SiO₂ (P2₁, #4) was studied in PBE0@PBE, where its calculated minimum vertical band gap equals 8.059 eV. As measured, SiO2 (P42/mnm) has an optical gap of 8.75 eV (single crystal, 290 K, optical absorption threshold).

PbSrF₄(112̄0) surface (R3̄m, #166) (6.3 Å film) was studied in HSE06@PBE, where its calculated minimum vertical band gap equals 5.971 eV.

Within DFT (LDA), 2H-GaP(101̄0) surface (13.4 Å film) is found to have a calculated minimum vertical band gap of 1.455 eV. As measured, GaP (P63mc) has a band gap of 2.19 eV (nanostructure, film, 10 K, photoluminescence excitation).

Within DFT-r2SCAN, Al₄GaP₄As (R3m, #160) is found to have a calculated minimum vertical band gap of 2.271 eV.

Within PBE+D3, Zn₃CdO₄ (P3m1, #156) is found to have a calculated minimum vertical band gap of 0.204 eV. In experiments on Zn3CdO4 (alloy, P63mc), the band gap is 2.46 eV (film, near-band-edge luminescence).

Al4As3Sb (Cm) was studied in HSE06@PBE, where its calculated minimum vertical band gap equals 1.776 eV.

A-type Sc₂O₃(0001) surface (11.1 Å film) was studied in WC, where its calculated minimum vertical band gap equals 3.985 eV. In experiments on bulk Sc2O3 (cubic, Ia-3), the band gap is 6.0 eV.

Within vdW-DF-cx, an ultrathin sheet of MoSSe (P3̄m1, #164) (1 layer) is found to have a calculated minimum vertical band gap of 1.690 eV.

A sheet of As2Se3 (C2/m) (2 layers) was studied in revPBE+D3(BJ), where its calculated minimum vertical band gap equals 0.806 eV. As measured, bulk As2Se3 (phase not stated) has a smallest direct gap of 2.2 eV (single crystal, optical absorption and photoconduction).

The (001) surface of SrCaSi (Pnma) (13.5 Å film) was studied in DFT-PBEsol, where its calculated minimum vertical band gap equals 0.304 eV.

w-BN(101̄0) surface (13.2 Å film) was studied in GLLB-SC, where its calculated minimum vertical band gap equals 7.183 eV. Experiment gives BN (hexagonal (layered), P63/mmc) a smallest direct gap of 6.42 eV (film, 300 K, photocurrent excitation spectroscopy).

An ultrathin sheet of matlockite-type BiOCl (1 layer) was studied in HSE06@PBE, where its calculated minimum vertical band gap equals 4.709 eV. Experiment gives bulk BiOCl (P4/nmm) a smallest direct gap of 3.5 eV (298 K, optical absorption).